First-principles data

[LDA] CoFe₄(001) slab in #139, 21.1 Å slab: theoretical band gap = 0.00 eV
[PBEsol] trigonal Bi₂Pt(10-10) slab in #157, 17.3 Å slab: theoretical band gap = 0.00 eV [experiment: bulk Bi2Pt (trigonal layered, P31m): band gap 0 eV (metallic, no gap)]
[HSE06] Sc5InN6 in C2/m: theoretical band gap = 1.59 eV
[PBEsol] Al₂AgNi in #166: theoretical band gap = 0.00 eV